Calculated properties

## cubic ZrRuFeSn (F-43m), ε_[110] = +2.4%, uniaxial
DFT-r2SCAN results
volume: 16.1 Å³ per atom

## tetragonal Li$_{2}$HgPbTe$_{4}$ (I-42m)
DFT-r2SCAN results
volume: 33.8 Å³ per atom

## rhombohedral Sc$_{2}$Ti$_{3}$Ir (R-3m)
HISS results
volume: 18.9 Å³ per atom

## rhombohedral SbGaPAs (R3m)
DFT-PBEsol results
volume: 26.6 Å³ per atom

## LaTiN2 (P4/mmm)
vdW-DF-C09 results
volume: 14.2 Å³ per atom

## rhombohedral Ge$_{2}$Se$_{3}$ (R-3)
DFT (LDA) results
volume: 22.0 Å³ per atom

## W5Nb3 (Pm)
DFT-r2SCAN results
volume: 16.9 Å³ per atom

## Cd2HgCu2S5 (R3m)
DFT-r2SCAN results
volume: 21.9 Å³ per atom

## orthorhombic aluminium niobate (Pnc2)
TM results
volume: 10.1 Å³ per atom

## orthorhombic ThTeF$_{2}$ (Pmmn), ε_[001] = -1.6%, uniaxial
Hartree-Fock results
volume: 20.5 Å³ per atom

## tetragonal MgLaNiSi$_{2}$ (I-4m2)
DFT (LDA) results
volume: 17.5 Å³ per atom

## hexagonal YC$_{8}$ (P6/mmm)
DFT-PBEsol results
volume: 10.2 Å³ per atom

## tetragonal Zr$_{2}$N$_{2}$O (I4/mmm), ε$_{biax}$ = +1.6% in the (001) plane
LAK results
volume: 18.4 Å³ per atom

## cubic nickel germanide (P2$_{1}$3)
DFT-PBEsol results
volume: 12.6 Å³ per atom
expt.: NiGe (Pnma): volume = 13.40 Å³/atom (diffraction)

## CdZn2S2Se (I-4m2)
SOGGA results
volume: 21.8 Å³ per atom

## Al₂GaInN₄ (Pmm2)
DFT-r2SCAN results
volume: 11.8 Å³ per atom

## tetragonal Ti$_{2}$Au$_{2}$CuZnAl$_{2}$ (P-4m2)
DFT-PBEsol results
volume: 15.2 Å³ per atom

## cubic Ba$_{2}$AuAs (Fm-3m)
PBEsol+D3 results
volume: 29.4 Å³ per atom

## PbTe2 (I4/mcm)
AM05 results
volume: 32.4 Å³ per atom

## YLuGe2O7 (C2)
MACE-MPA-0 (machine-learned potential) results
volume: 14.1 Å³ per atom

## orthorhombic InGaTe$_{3}$ (Cmc2$_{1}$)
r2SCAN+rVV10 results
volume: 32.2 Å³ per atom

## Mg2HfO4 (C2/m)
DFT-PBEsol results
volume: 12.7 Å³ per atom

## monoclinic Sc$_{3}$Te$_{2}$S$_{2}$ (C2/m)
DFT (LDA) results
volume: 22.1 Å³ per atom

## Sn2Ge3SeTe4 (R3m)
rVV10 results
volume: 30.2 Å³ per atom

## C40 niobium disilicide
WC results
volume: 14.5 Å³ per atom
expt.: volume = 14.60 Å³/atom (diffraction)

## tetragonal CuZn$_{2}$AlS$_{4}$ (I-42m)
DFT-PBEsol results
volume: 18.6 Å³ per atom

## stannite Ag$_{2}$ZnSiS$_{4}$
DFT-r2SCAN results
volume: 20.8 Å³ per atom

## cubic NaAu$_{3}$ZrSe$_{4}$ (P-43m)
DFT-r2SCAN results
volume: 26.9 Å³ per atom

## tetragonal lithium aluminum selenide (I-42d)
DFT-PBEsol results
volume: 22.9 Å³ per atom

## monoclinic YHSe$_{2}$ (P2$_{1}$/m)
DFT (LDA) results
volume: 22.3 Å³ per atom

## ScGaN2 (P2/m)
DFT-HSE06 results
volume: 10.4 Å³ per atom

## tetragonal Sr$_{3}$Cr$_{2}$O$_{6}$ (I4/mmm)
DFT-HSE06 results
volume: 13.6 Å³ per atom